Benchmark for zinc-blende HgSe (F-43m)

### Shear modulus
| source | value | notes |
|---|---|---|
| GGA-PBE | 13.71 GPa | calculated |
| GGA-PBEsol | 14.3 GPa | calculated |
| r2SCANh | 14.6 GPa | calculated |
| SevenNet-l3i5 (machine-learned potential) | 12.52 GPa | calculated |
| optB88-vdW | 11.4 GPa | calculated |
| LDA | 14.86 GPa | calculated |
| PET-MAD-S 1.6+D3(BJ) (machine-learned potential) | 11.68 GPa | calculated |
| PBE0 | 16.3 GPa | calculated |
| LAK | 13.5 GPa | calculated |
| HSE | 16 GPa | calculated |
| revPBE+D3 | 10.8 GPa | calculated |
| SCAN | 13.64 GPa | calculated |
| SevenNet-0+D3(BJ) (machine-learned potential) | 7.65 GPa | calculated |
| revTPSS | 12.9 GPa | calculated |
| lab | 14.8 GPa | isotropic average of measured elastic constants |

### Cohesive energy
| source | value | notes |
|---|---|---|
| r²SCAN | 1.75 eV/atom | calculated |
| r2SCAN+rVV10 | 1.95 eV/atom | calculated |
| the RPA on formation and cohesion (on r2SCAN's orbitals) | 1.61 eV/atom | calculated |
| RPA, on the r2SCAN+rVV10 structure | 1.61 eV/atom | calculated |
| GGA-PBE | 1.61 eV/atom | calculated |
| lab | 80 kcal/mol, or 1.73 eV per atom | - |

### Lattice constant a
| source | value | notes |
|---|---|---|
| revPBE | 6.328 Å | calculated |
| HSEsol | 6.103 Å | calculated |
| OFR2 | 6.141 Å | calculated |
| optB88-vdW | 6.247 Å | calculated |
| RPBE | 6.354 Å | calculated |
| vdW-DF3-opt2 | 6.199 Å | calculated |
| GGA-PBE | 6.264 Å | calculated |
| GGA-PBEsol | 6.146 Å | calculated |
| HSE | 6.176 Å | calculated |
| r2SCAN-L | 6.237 Å | calculated |
| LDA | 6.072 Å | calculated |
| r²SCAN | 6.192 Å | calculated |
| HSE06+D3 | 6.087 Å | calculated |
| PBE0 | 6.174 Å | calculated |
| lab | 6.085 Å | - |